Within PBEsol, MgZnO2 (R-3m) (under uniaxial strain of +1% in the [1-100] direction) is found to have a lowest optical phonon at the zone centre (negative if imaginary) of 157.1 cm⁻¹.
SrAuSi3 (I4mm) ((001) plane strained biaxially by +1.5%) was studied in PBEsol, where its lowest optical phonon at the zone centre (negative if imaginary) equals 100.9 cm⁻¹.
MgCdTe2 (R3m) ((0001) plane strained biaxially by -1%) was studied in PBEsol, where its lowest optical phonon at the zone centre (negative if imaginary) equals 30.55 cm⁻¹.
Within r²SCAN, AgBiPI (R3m) is found to have a lowest optical phonon at the zone centre (negative if imaginary) of 41.42 cm⁻¹.
Au2AgBi (P-6m2) was studied in PET-OMat-S (machine-learned potential), where its lowest optical phonon at the zone centre (negative if imaginary) equals 66.48 cm⁻¹.
Within MACE-MPA-0 (machine-learned potential), Li8SrCdB4O12 (P2/m) is found to have a lowest optical phonon at the zone centre (negative if imaginary) of 56.55 cm⁻¹.
Within PET-OMat-S (machine-learned potential), In3NPAs (P3m1) is found to have a lowest optical phonon at the zone centre (negative if imaginary) of 40.78 cm⁻¹.
Within LDA, GeSi2 (P-3m1) ((0001) plane strained biaxially by +2%) is found to have a lowest optical phonon at the zone centre (negative if imaginary) of 74.79 cm⁻¹.
Within PET-OMat-S (machine-learned potential), TiTaNbCo9 (P4mm) is found to have a lowest optical phonon at the zone centre (negative if imaginary) of 104.3 cm⁻¹.
Within MACE-MPA-0 (machine-learned potential), RuCoB2 (P21/m) (remark: doubtful: it relaxed to a cell whose proportions differ from the given one's by over 8%) is found to have a lowest optical phonon at the zone centre (negative if imaginary) of 115.9 cm⁻¹.
Within PBEsol, Mg4SnSiO8 (P3m1) (under uniaxial strain of +1% in the [0001] direction) is found to have a lowest optical phonon at the zone centre (negative if imaginary) of 93.62 cm⁻¹, a mean electronic relative permittivity of 3.254, a long-wavelength refractive index (mean over directions) of 1.804 and a birefringence (extraordinary less ordinary index) of 0.069.
Mg2CdZnO4 (P4mm) was studied in RPBE, where its lowest optical phonon at the zone centre (negative if imaginary) equals 103.3 cm⁻¹.
In2AlAs3 (P3m1) (on the lattice of In2AlSb3) was studied in MACE-MPA-0+D3(BJ) (machine-learned potential), where its lowest optical phonon at the zone centre (negative if imaginary) equals 28.40 cm⁻¹.
Within MACE-MPA-0 (machine-learned potential), CoNiCu2 (Pmm2) is found to have a lowest optical phonon at the zone centre (negative if imaginary) of 66.76 cm⁻¹.
Within PBEsol, Ga2AlAs3 (Imm2) ((001) plane strained biaxially by -1%) is found to have a lowest optical phonon at the zone centre (negative if imaginary) of 74.44 cm⁻¹.
Within PBEsol, a sheet of MoSeTe (+2.4% biaxial strain in its plane) is found to have a lowest optical phonon at the zone centre (negative if imaginary) of 136.0 cm⁻¹.
RuCuAl4 (I422) was studied in SevenNet-l3i5 (machine-learned potential), where its lowest optical phonon at the zone centre (negative if imaginary) equals 108.8 cm⁻¹.
Within optB86b-vdW, Ge3Si (P3m1) (+5.4% [1-100]/[0001] shear strain) is found to have a lowest optical phonon at the zone centre (negative if imaginary) of 55.26 cm⁻¹.
Sr2AuP (Cmcm) was studied in PET-MAD-S 1.6 (machine-learned potential), where its lowest optical phonon at the zone centre (negative if imaginary) equals -28.13 cm⁻¹.
Within PET-OMat-S (machine-learned potential), cubic strontium fluoride ((110) plane strained biaxially by +1%) is found to have a lowest optical phonon at the zone centre (negative if imaginary) of 187.1 cm⁻¹.
Within r²SCAN, L12 TiPt3 is found to have a lowest optical phonon at the zone centre (negative if imaginary) of 101.8 cm⁻¹.
When K3NaS2O8 (P-3m1) is measured, the refractive index is 1.499 (powder, at 589 nm, along c, grain immersion) and the size of the birefringence is 0.006 (glaserite). Within PBEsol, glaserite K3NaS2O8 is found to have a lowest optical phonon at the zone centre (negative if imaginary) of 36.14 cm⁻¹, a mean electronic relative permittivity of 2.371, a long-wavelength refractive index (mean over directions) of 1.540 and a birefringence (extraordinary less ordinary index) of 0.014.
Within PBE, a two-dimensional crystal of titanium nitride bromide is found to have a lowest optical phonon at the zone centre (negative if imaginary) of 59.58 cm⁻¹.
Within PET-OMat-S (machine-learned potential), hexagonal vanadium diboride (under uniaxial strain of -1.6% in the [1-100] direction) is found to have a lowest optical phonon at the zone centre (negative if imaginary) of 451.1 cm⁻¹.